First-principles data

A (001)-oriented surface of KLiS (No. 129) was studied in DFT-r2SCAN, where its IP equals 2.8 eV.
Within DFT-r2SCAN, a (0001)-oriented surface of Cu2SnBr6 (No. 148) is found to have an IP of 6.0 eV.
The (010) surface of RuC4O4 (Ibam) was studied in r2SCAN+rVV10, where its IP equals 5.7 eV.
Within DFT-r2SCAN, a (01-18)-oriented surface of Ag3PbF6 (No. 148) is found to have an IP of 6.4 eV.
A (101)-oriented surface of tin(II) bromide (SnBr2) (No. 62) was studied in r2SCAN+rVV10, where its IP equals 6.4 eV.
A (110)-oriented surface of AlTi2O5 (No. 63) was studied in DFT-r2SCAN, where its IP equals 3.8 eV.
Within r2SCAN+rVV10, a (010)-oriented surface of germanium monosulfide (GeS) (No. 63) is found to have an IP of 5.1 eV. Measurements on GeS (orthorhombic (GeS-type, Pnma)) find an ionisation energy of 5.7 eV (photoemission).
The (010) surface of Ag2BeSiS4 (Pc) was studied in r2SCAN+rVV10, where its IP equals 6.2 eV.
A (011)-oriented surface of Cs2BeO2 (No. 14) was studied in r2SCAN+rVV10, where its IP equals 2.5 eV.
Within r2SCAN+rVV10, a (110)-oriented surface of chalcopyrite silver indium telluride is found to have an IP of 5.4 eV.
Within DFT-r2SCAN, the (100) surface of cubic PbHfO3 (Pm-3m) is found to have an IP of 5.5 eV.
The (0001) surface of TlLaS2 (R-3m) was studied in r2SCAN+rVV10, where its IP equals 4.8 eV.